Simulation summary

- TiNb2 in Cmmm: HSE06 frequency of the lowest Γ-point optical mode (negative values denote imaginary frequencies) 92.54 cm⁻¹
- cubic IrCuAl2 in Fm-3m: LDA frequency of the lowest Γ-point optical mode (negative values denote imaginary frequencies) 121.9 cm⁻¹
- tetragonal Ba4PBiO in I4mm: HSE06 frequency of the lowest Γ-point optical mode (negative values denote imaginary frequencies) 32.47 cm⁻¹
- tetragonal Pt2CdAl in P4/mmm: PBEsol frequency of the lowest Γ-point optical mode (negative values denote imaginary frequencies) 71.27 cm⁻¹, phonon-limited basal-plane resistivity at 300 K 5.733 micro-ohm cm, phonon-induced electrical resistivity in the c direction at 300 K 4.151 micro-ohm cm, electron-phonon coupling constant λ 0.226, 300 K electron mean free path 30.06 nm
- Cs3PS3 in R3m, +1.5% uniaxial strain along [1-100], other dimensions held: PBEsol frequency of the lowest Γ-point optical mode (negative values denote imaginary frequencies) 39.70 cm⁻¹, orientationally averaged electronic relative permittivity ε_r,∞ 4.136, n_avg (long-wavelength limit, mean over directions) 2.034
- tetragonal BaSr2In in I4/mmm: PBEsol frequency of the lowest Γ-point optical mode (negative values denote imaginary frequencies) 44.91 cm⁻¹
- monoclinic ZrTi2O6 in Cm, pressure: 7.5 GPa: r2SCAN frequency of the lowest Γ-point optical mode (negative values denote imaginary frequencies) 120.6 cm⁻¹, orientationally averaged electronic relative permittivity ε_r,∞ 5.411, n_avg (long-wavelength limit, mean over directions) 2.326
- Sc9Hf2Zr in Immm: SevenNet-0 (machine-learned potential) frequency of the lowest Γ-point optical mode (negative values denote imaginary frequencies) 49.81 cm⁻¹
- monoclinic CaZn3W4O16 in P2: PBEsol frequency of the lowest Γ-point optical mode (negative values denote imaginary frequencies) 63.45 cm⁻¹, orientationally averaged electronic relative permittivity ε_r,∞ 5.084, n_avg (long-wavelength limit, mean over directions) 2.255
- tetragonal Y2IrIn in P4/mmm: PET-OMAD-S (machine-learned potential) frequency of the lowest Γ-point optical mode (negative values denote imaginary frequencies) 80.74 cm⁻¹
- rhombohedral Y2Sc2AlN5 in R3m, -2% axial strain in the [1-100] direction: PET-OMAD-S+D3(BJ) (machine-learned potential) frequency of the lowest Γ-point optical mode (negative values denote imaginary frequencies) 105.9 cm⁻¹
- rhombohedral Li2AgBiI6 in R3: PBEsol frequency of the lowest Γ-point optical mode (negative values denote imaginary frequencies) 17.81 cm⁻¹, orientationally averaged electronic relative permittivity ε_r,∞ 5.857, n_avg (long-wavelength limit, mean over directions) 2.420, n_e − n_o -0.169
- Co2STe in P-4m2: PET-OMat-S (machine-learned potential) frequency of the lowest Γ-point optical mode (negative values denote imaginary frequencies) 87.89 cm⁻¹
- Mg3ZnO4 in P3m1, -0.75% biaxial strain in the (0001) plane: PBEsol frequency of the lowest Γ-point optical mode (negative values denote imaginary frequencies) 90.80 cm⁻¹, mean κ_lat (T = 300 K) 39.62 W/m-K, phonon thermal conductivity κ_ph in the plane normal to c at 300 K 49.20 W/m-K, c-axis lattice thermal conductivity at 300 K 20.47 W/m-K, average κ_L at 300 K (isotopically pure) 43.09 W/m-K
- tetragonal AuGa2AlAs4 in I-42m: r2SCAN frequency of the lowest Γ-point optical mode (negative values denote imaginary frequencies) 54.97 cm⁻¹
- tetragonal WPtCd in P4/nmm, -3% equibiaxial strain in (001): r2SCAN frequency of the lowest Γ-point optical mode (negative values denote imaginary frequencies) 32.52 cm⁻¹
- monoclinic SnBr2I2 in C2/c, pressure: 3 GPa: SevenNet-0+D3(BJ) (machine-learned potential) frequency of the lowest Γ-point optical mode (negative values denote imaginary frequencies) 24.01 cm⁻¹
- theta-tantalum nitride, +0.75% equibiaxial strain in (10-10): HSE06 frequency of the lowest Γ-point optical mode (negative values denote imaginary frequencies) 526.1 cm⁻¹
- tetragonal AlGa2PAs2 in I-4m2, +1% axial strain in the [100] direction: r2SCAN frequency of the lowest Γ-point optical mode (negative values denote imaginary frequencies) 88.54 cm⁻¹, orientationally averaged electronic relative permittivity ε_r,∞ 9.658, n_avg (long-wavelength limit, mean over directions) 3.108
- orthorhombic CsAuMgTe2 in Cmme: PBEsol frequency of the lowest Γ-point optical mode (negative values denote imaginary frequencies) -26.77 cm⁻¹
- γ-germanium nitride in Fd-3m, pressure: 5 GPa: PBEsol frequency of the lowest Γ-point optical mode (negative values denote imaginary frequencies) 151.8 cm⁻¹, orientationally averaged electronic relative permittivity ε_r,∞ 6.757, n_avg (long-wavelength limit, mean over directions) 2.599, n_e − n_o 0.000 [experimental value: Ge3N4 (Fd-3m) at ambient pressure: refractive index = 2.4 (Brillouin scattering combined with laser ultrasonics)]
- SrNi2Si2N in I4/mmm, +1% uniaxial strain along [100]: PBEsol frequency of the lowest Γ-point optical mode (negative values denote imaginary frequencies) 131.9 cm⁻¹
- rhombohedral Ca4As2BrI in R-3m, [11-20], [1-100] shear strain component = +3%: PBEsol frequency of the lowest Γ-point optical mode (negative values denote imaginary frequencies) 42.14 cm⁻¹, orientationally averaged electronic relative permittivity ε_r,∞ 6.416, n_avg (long-wavelength limit, mean over directions) 2.533
- orthorhombic PbGe5 in Imm2: HSE06 frequency of the lowest Γ-point optical mode (negative values denote imaginary frequencies) 49.50 cm⁻¹